Crystal, Symmetry, Case, measured, Functional, Remark, Result
P2Te5, Fdd2, -, -, optPBE-vdW, doubtful: it relaxed to a cell whose proportions differ from the given one's by over 8%, mean atomic volume 40.3 Å³/atom
tin selenide (SnSe), I4/mmm, at 2 GPa, SnSe (Fm-3m) at ambient pressure: volume 27.27 Å³/atom (diffraction), optB88-vdW, -, mean atomic volume 27.7 Å³/atom
mercury selenide (HgSe), Cmc2₁, -, HgSe (F-43m): volume 28.07 Å³/atom (diffraction), SevenNet-0+D3(BJ) (machine-learned potential), -, mean atomic volume 29.6 Å³/atom
SbGa₃NAs₃, Pm, -, -, hybrid DFT (HSE06), -, mean atomic volume 21.0 Å³/atom
RbAu₃Te₂, P3̄m1, -, -, DFT (LDA), doubtful: it relaxed to a cell whose proportions differ from the given one's by over 8%, "lowest optical-branch frequency at the BZ center (negative for an imaginary mode) 21.07 cm^-1; average ε∞ 9.759; n_avg (long-wavelength limit, mean over directions) 3.124; birefringence (ne − no) -0.460"
Ag₂VPO₆, C2/m, "biaxial ε∥ = -2%, (010) plane", -, DD-r²SCANH, -, theoretical lowest direct band-gap energy E_dir 3.695 eV
Cd₃Zn₂Al, Cmmm, -, -, SG4, -, formation energy per atom 0.13 eV atom⁻¹
TaPd6Zn, P4/mmm, -, -, MACE-MPA-0 (machine-learned potential), without LO-TO splitting, ω_max(Γ) 206 cm^-1
TaNbPd₄, C2/m, -, -, WC, -, mean density of states in a window of roughly ±0.4 eV centred on EF 0.629 states/eV per atom
Li2MnSnSe4, I-4, +3% biaxial strain in the (001) plane, -, BLYP, -, magnetic moment 0.00 μB per atom
In2PAs, P21/m, -, -, GAM, -, Debye characteristic temperature from elastic data 251.2 K
Ga₃Al₂P₄Bi, R3m, -, -, MACE-MPA-0 (machine-learned potential), -, formation energy per atom -0.37 eV atom⁻¹
calcium zirconate (CaZrO₃), R3c, -, CaZrO3 (Pm-3m): volume 12.99 Å³/atom (diffraction), rigid-ion Morse (force field), -, mean atomic volume 13.3 Å³/atom
In₂TeS, Pmn2₁, "uniaxially strained by +2.4% along [001], zero transverse strain", -, hybrid DFT (HSE06), "doubtful: the k-points may have missed a band edge, or a crossing of bands", theoretical E_gap 1.18 eV
GaScSeTe₂, R3̄m, -, -, DFT (LDA), -, mean density of states in a window of roughly ±0.2 eV centred on EF 0.350 states/eV per atom
RhIrAl₂, Fm3̄m, -, -, PET-OMAD-S (machine-learned potential), -, modulus of rigidity (Hill average) 105.3 GPa; E_Hill 270.6 GPa; elastic stiffness c11 321.9 GPa; elastic stiffness c12 152.6 GPa; elastic stiffness c44 121.9 GPa; Hill-averaged Poisson ratio 0.284